formula, space group, case, functional, remark, net moment [μB/atom], observed
Co3TaLi4O8, "R-3m, no. 166", -, vdW-DF2, -, 0.62, -
ZnMnS2, "Cm, no. 8", under biaxial strain of -0.75% in the (001) plane, DFT (PBEsol), -, 0.00, -
V7PbO12, C2/m, -, DFT (r2SCAN), -, 0.14, -
hexagonal FeGe, P6/mmm, -, WC, -, 0.64, "FeGe (B20, P213): saturation moment per atom = 0.5 μB (bulk, field-saturated helimagnet)"
HfZr2VN4, Pmm2, spins alternating (010) planes, DFT (PBE), -, 0.00, -
CrCdF4, "I4/mcm, no. 140", "+3% shear, axes [110] and [001]", DFT (PBE), -, 0.67, -
Cu2AgCo, "C2/m, no. 12", under biaxial strain of +2% in the (001) plane, DFT-LDA, -, 0.38, -
BiMnNa, "P4/nmm, no. 129", "+1.5% (110) biaxial strain, out-of-plane dimension fixed", DFT-LDA, -, 0.00, -
SnIn2CuO6, "P-6m2, no. 187", under biaxial strain of +0.5% in the (0001) plane, DFT (r2SCAN), -, 0.12, -
CrWNb2N4, "Pmm2, no. 25", -, DFT (PBEsol), -, 0.14, -
WCrN2, "P-62m, no. 189", -, DFT (PBEsol), -, 0.35, -
VSbS3, P3m1, -, rev-vdW-DF2, -, 0.40, -
CoRu2, Fm-3m, -, DFT (PBEsol), -, 0.52, -
Al2Pt4CoMn, "R-3m, no. 166", -, DFT (PBEsol), -, 0.73, -
Co6GdSi6, "P6/mmm, no. 191", -, PBE+U, -, 0.55, -
Co3MgO4, "Amm2, no. 38", -, DFT (r2SCAN), not the ground state, 1.12, -
HfZrVTe6, P3m1, +3% uniaxial strain along [1-100], DFT-LDA, -, 0.13, -
γ′-Ni3Al, Pm-3m, -, DFT (PBEsol), -, 0.17, saturation moment per atom = 0.0563 μB (magnetization measurement)
MnVAs, "P4/nmm, no. 129", under biaxial strain of +2.25% in the (100) plane, DFT (PBEsol), "doubtful: the cells may differ in a second way, such as a distortion that only some of them made, so their differences needn't come from the stated change", 0.70, -
VBiS4, "P-6m2, no. 187", [1-100] axis strained uniaxially by -1.2%, PBE+D3(BJ), -, 0.13, -
iron monosulfide, "P4/nmm, no. 129", -, DFT (PBE), not the ground state, 0.67, -
Ni4Cr2MgGe6, "Cmmm, no. 65", -, DFT (PBE), -, 0.00, -
rutile vanadium(IV) oxide, "P4_2/mnm, no. 136", alternating spin-up and spin-down (001) planes, DFT (r2SCAN), -, 0.00, -
Mn3ZnN, Pm-3m, -3% biaxial strain in the (001) plane, DFT (r2SCAN), -, 1.31, -
RuHfSr2O6, "I4/m, no. 87", fixed Sr2TiRuO6 cell, DFT (PBE), -, 0.20, -
MnCrP2S6, "C2, no. 5", under biaxial strain of +0.5% in the (001) plane, DFT-LDA, -, 0.70, -
CuCo, "R-3m, no. 166", -, optB88-vdW, -, 0.78, -
CoAl, Pm-3m, on the lattice of RuAl, LDA (VWN), -, 0.00, -
cubic FeBaO3, "Pm-3m, no. 221", FM spin arrangement, DFT (r2SCAN), -, 0.80, "FeBaO3 (cubic perovskite, Pm-3m): saturation moment per atom = 0.7 μB (powder, in a saturating field, magnetisation)"
FeNi3, "R-3m, no. 166", -, revTPSS, -, 1.13, "FeNi3 (Cu3Au type, Pm-3m): saturation moment per atom = 1.2 μB (ordered, approximate)"
Sn2Ag3Co3, "Pmm2, no. 25", "+2% (100) biaxial strain, out-of-plane dimension fixed", DFT (PBE), "doubtful: the k-mesh, or the interpolation on it, may be too coarse", 0.60, -
SnFe3, "P6_3/mmc, no. 194", alternating spin-up and spin-down (0001) planes, WC, -, 0.00, "SnFe3 (P63/mmc): saturation moment per atom = 1.7 μB (single crystal, 2 K, SQUID magnetometry)"